- In₂PAs (space group Cm): GGA-PBEsol ⟨d⟩ from the In site to its 4 NNs 2.591 angstrom
- GaSbP6 (space group R3m), +2% biaxial strain in the (0001) plane, other dimensions held: LDA calculated bandgap 0.00 eV
- HfCr₈B₁₂ (space group Immm): GGA-PBE E_f -0.48 eV/atom
- Ba₂BiNbO₆ (space group P4/mmm): GGA-PBEsol average volume per atom 15.6 Å3/atom
- InGaPAs (space group Pmm2), under biaxial strain of +1% in the (100) plane, other dimensions fixed: GGA-PBE mean NN distance 2.502 angstrom, shortest P–X distance (X in the first shell) 2.449 angstrom, distance from phosphorus to the furthest atom in its first coordination sphere 2.592 angstrom
- LaB₆ (space group Pm3̄m), sheared by +1.5% between the [110] and [001] axes: PET-OMat-S (machine-learned potential) (remark: without LO-TO splitting) highest-frequency Γ mode without LO–TO splitting 1261 1/cm; vs measured: unstrained LaB6 (Pm-3m): highest zone-centre phonon 1234 cm⁻¹ (powder, Raman scattering)
- Al3InP4 (space group Amm2), +2.25% uniaxial strain along [100], other dimensions held: GGA-PBE minimum optical phonon frequency ω_min at the Γ point (imaginary modes negative) 70.07 1/cm, relative permittivity εr (electronic contribution, averaged over directions) 8.860
- BaNa₂S₂ (space group P3̄m1), in the BaAg₂S₂ lattice: r2SCAN+D3(BJ) hole conductivity effective mass (directional harmonic mean) 0.927 m_0
- AlB₂N₃ (space group Cc): r²SCAN average volume per atom 8.9 Å3/atom
- CsKBr2 (space group P-3m1), -0.75% biaxial strain in the (0001) plane: HSE06+D3(BJ) calculated minimum vertical band gap 5.549 eV
- TiSnS₄ (space group P2/m), in the HfSnS₄ lattice: r2SCAN+rVV10 (remark: without LO-TO splitting) highest-frequency Γ mode without LO–TO splitting 335 1/cm
- HfS2 (space group Fd-3m), +2% biaxial strain in the (111) plane: GLLB-SC calculated bandgap 1.65 eV; vs measured: HfS2 (P-3m1): band gap 1.96 eV (n-type)
- CaZn₃O₄ (space group I4̄2m), uniaxial strain ∥ [100]: +1%: LDA average volume per atom 12.5 Å3/atom
- BAs (space group P63/mmc), -0.5% biaxial strain in the (0001) plane: rev-vdW-DF2 strain-induced change in total energy 1.286 meV per atom, average in-plane stress (σxx + σyy)/2 (tensile > 0) -2.249 GPa
- Bi₃Sb (space group Cm), uniaxial strain ∥ [100]: +0.75%: GGA-PBE distance from antimony to the furthest atom in its first coordination sphere 3.034 angstrom
- HfSn₂SSe₅, atomically thin sheet, uniaxial strain of +0.5% parallel to the shortest primitive vector: GGA-PBE (remark: doubtful) ionisation energy 5.99 eV